We ran PET-OMat-S (machine-learned potential) on Ti3Ni2Ga (P4/mmm) and found that its lowest optical phonon at the zone centre (negative if imaginary) is 83.65 cm⁻¹.
When MgAg₂GeO₄ (#82) is calculated with r2SCAN meta-GGA (remark: doubtful), the hole mass (harmonic mean over directions) is 2.672 m_e.
When ordered ZnS₀.₄Se₀.₆ (#44) ([010] axis strained uniaxially by +1.2%) is calculated with AM05, the calculated band gap is 1.48 eV. In experiments on ZnS0.4Se0.6 (alloy, F-43m), the band gap is 2.83 eV (film, optical transmittance).
We ran HSE06 hybrid DFT on ordered InP₀.₇₅Sb₀.₂₅ (#25) and found that its volume is 27.8 Å³ per atom.
When ordered W₀.₅Mo₀.₅Si (#99) is calculated with MS-B86bl, the density of states within about 0.2 eV of the Fermi level is 0.296 states/eV per atom and the mean Fermi velocity is 4.301 10⁵ m/s.
When Cu3GaS4 (I-42m) is calculated with r2SCAN meta-GGA, the resistivity at 300 K is 28.2 μΩ cm.
We ran DFT (PBEsol) on bismuth orthoniobate (#15) and found that its energy of formation is -2.17 eV per atom.
When Mg2TaPt3 (P4/mmm) is calculated with HSE06 hybrid DFT, the volume is 15.7 Å³ per atom.
When Y₃NiAg₂ (#123) is calculated with DFT (PBEsol) (remark: without LO-TO splitting), the top optical phonon is 173 cm⁻¹.
When GaGe (#36) is calculated with HSE06 hybrid DFT, the density of states within about 0.2 eV of the Fermi level is 0.112 states/eV per atom.
We ran HSE03 on GaGeSb (#166) and found that its density of states within about 0.2 eV of the Fermi level is 0.042 states/eV per atom.
When Au₂AgSn₂ (#156) (at the lattice parameters of Pd₂AgSn₂) is calculated with SCAN+rVV10, the calculated band gap is 0.00 eV.